First-principles data

rigid-ion Morse (force field) gives the magnesium zinc oxide MgZn₆O₇ (R3m, no. 160) an elastic stiffness constant C44 of 31.90 GPa.
MACE-MPA-0 (machine-learned potential) predicts that the strontium aluminum titanium oxide SrAl₂TiO₆ (P4/mmm, no. 123) has an elastic stiffness constant C44 of 89.60 GPa, a ν (Hill average) of 0.261, a polycrystalline longitudinal sound velocity of 8.312 km/s, a S-wave velocity of the polycrystalline material of 4.724 km/s and a Debye characteristic temperature from elastic data of 722.6 K.
PET-OMat-S (machine-learned potential) predicts that intermetallic FePd₃ (P4/mmm, no. 123) (remark: not the ground state) has an elastic stiffness constant C44 of 81.38 GPa, a ν (Hill average) of 0.307, a polycrystalline longitudinal sound velocity of 4.354 km/s, a S-wave velocity of the polycrystalline material of 2.300 km/s and a Debye characteristic temperature from elastic data of 313.3 K.
MACE-MPA-0 (machine-learned potential) gives the calcium lutetium chromium oxide CaLu₂CrO₆ (R-3, no. 148) an elastic stiffness constant C44 of 36.71 GPa, a ν (Hill average) of 0.299, a polycrystalline longitudinal sound velocity of 5.163 km/s, a S-wave velocity of the polycrystalline material of 2.765 km/s and a Debye characteristic temperature from elastic data of 393.1 K.
PET-MAD-S 1.6 (machine-learned potential) predicts that Ge₃S₂Te (P-3m1, no. 164) has an elastic stiffness constant C44 of 53.02 GPa, a ν (Hill average) of 0.233, a polycrystalline longitudinal sound velocity of 4.620 km/s, a S-wave velocity of the polycrystalline material of 2.727 km/s and a Debye characteristic temperature from elastic data of 320.5 K.
PET-MAD-S 1.6 (machine-learned potential) predicts that the barium titanium molybdenum oxide Ba₂TiMoO₆ (P4/mmm, no. 123) has an elastic stiffness constant C44 of 104.8 GPa.
PET-OMat-S (machine-learned potential) predicts that HfVN2 (P-6m2) has an elastic stiffness constant C44 of 82.33 GPa, a ν (Hill average) of 0.304, a polycrystalline longitudinal sound velocity of 6.413 km/s, a S-wave velocity of the polycrystalline material of 3.406 km/s and a Debye characteristic temperature from elastic data of 524.0 K.
PET-OMat-S (machine-learned potential) gives the palladium nickel silicide Pd₂NiSi₆ (P-3m1, no. 164) (remark: doubtful: it relaxed to a cell whose proportions differ from the given one's by over 8%) an elastic stiffness constant C44 of 26.42 GPa.
GGA-PBE gives tin monocarbide (Fm-3m, no. 225) an elastic stiffness constant C44 of 98.08 GPa.
GGA-PBE predicts that SnZnSeTe (P3m1, no. 156) has an elastic stiffness constant C44 of -9.95 GPa.
GGA-PBE predicts that intermetallic Li₂CdPb (Fm-3m, no. 225) has an elastic stiffness constant C44 of 28.62 GPa and a ν (Hill average) of 0.287.
MACE-MPA-0 (machine-learned potential) gives intermetallic MnFeCo (P3m1, no. 156) an elastic stiffness constant C44 of 72.53 GPa, a ν (Hill average) of 0.234, a polycrystalline longitudinal sound velocity of 5.136 km/s, a S-wave velocity of the polycrystalline material of 3.026 km/s and a Debye characteristic temperature from elastic data of 452.8 K.
GGA-PBE predicts that Al2NP (P3m1) has an elastic stiffness constant C44 of 48.02 GPa, a ν (Hill average) of 0.284, a Vickers hardness H_V from an empirical formula of 8.492 GPa, a polycrystalline longitudinal sound velocity of 8.326 km/s, a S-wave velocity of the polycrystalline material of 4.573 km/s and a Debye characteristic temperature from elastic data of 611.7 K.
GGA-PBEsol gives intermetallic Co₄Mn₃Al (Im-3m, no. 229) an elastic stiffness constant C44 of 163.7 GPa and a maximum local spin moment of 2.563 μ_B.
PET-OMat-S (machine-learned potential) predicts that intermetallic Ta₂MoCo₉ (R-3m, no. 166) has an elastic stiffness constant C44 of 104.1 GPa, a ν (Hill average) of 0.277, a polycrystalline longitudinal sound velocity of 5.729 km/s, a S-wave velocity of the polycrystalline material of 3.183 km/s and a Debye characteristic temperature from elastic data of 463.2 K.
GGA-PBE predicts that cubic zirconium(III) nitride has an elastic stiffness constant C44 of 119.9 GPa, a ν (Hill average) of 0.251, a polycrystalline longitudinal sound velocity of 7.941 km/s, a S-wave velocity of the polycrystalline material of 4.581 km/s and a Debye characteristic temperature from elastic data of 656.6 K. As measured, it has a C44 of 138 GPa (rock salt), a Poisson's ratio of 0.22 (sound velocity) and a Debye temperature of 515 K (calorimetric).
DFT-LDA predicts that intermetallic KCdBi (P4/nmm, no. 129) has an elastic stiffness constant C44 of 8.30 GPa, a ν (Hill average) of 0.307, a polycrystalline longitudinal sound velocity of 2.648 km/s, a S-wave velocity of the polycrystalline material of 1.398 km/s and a Debye characteristic temperature from elastic data of 148.1 K.
MACE-MPA-0 (machine-learned potential) predicts that Rb5Sr2As3 (I4/mmm) has an elastic stiffness constant C44 of 8.41 GPa, a ν (Hill average) of 0.259, a polycrystalline longitudinal sound velocity of 2.941 km/s, a S-wave velocity of the polycrystalline material of 1.677 km/s and a Debye characteristic temperature from elastic data of 163.0 K.
PET-MAD-S 1.6 (machine-learned potential) predicts that Ga₆N₂As₃Sb (P3m1, no. 156) has an elastic stiffness constant C44 of 35.86 GPa, a ν (Hill average) of 0.309, a polycrystalline longitudinal sound velocity of 4.686 km/s, a S-wave velocity of the polycrystalline material of 2.464 km/s and a Debye characteristic temperature from elastic data of 303.9 K.
GGA-PBEsol gives elemental rhodium (Fm-3m, no. 225) an elastic stiffness constant C44 of 214.8 GPa, a ν (Hill average) of 0.251, a polycrystalline longitudinal sound velocity of 6.488 km/s, a S-wave velocity of the polycrystalline material of 3.741 km/s and a Debye characteristic temperature from elastic data of 519.4 K. As measured, it has a C44 of 184 GPa (single crystal), a Poisson's ratio of 0.26 (fcc, 293 K), a longitudinal speed of sound of 6190 m/s (fcc, 293 K), a transverse speed of sound of 3470 m/s and a Debye temperature of 480 K (compiled low-temperature limit).
MACE-MPA-0 (machine-learned potential) predicts that In5PAs4 (I-4) has an elastic stiffness constant C44 of 32.86 GPa.
PET-OMat-S (machine-learned potential) gives AlVN₂H (P-6m2, no. 187) an elastic stiffness constant C44 of 37.18 GPa.
GGA-PBEsol gives ordered SnS₀.₅Se₀.₅ (R-3m, no. 166) an elastic stiffness constant C44 of 50.88 GPa, a ν (Hill average) of 0.273, a polycrystalline longitudinal sound velocity of 4.134 km/s, a S-wave velocity of the polycrystalline material of 2.312 km/s and a Debye characteristic temperature from elastic data of 262.1 K.
SevenNet-l3i5 (machine-learned potential) gives Ca₅OSe₄ (I4/mmm, no. 139) an elastic stiffness constant C44 of 24.35 GPa, a ν (Hill average) of 0.251, a polycrystalline longitudinal sound velocity of 4.903 km/s, a S-wave velocity of the polycrystalline material of 2.826 km/s and a Debye characteristic temperature from elastic data of 322.0 K.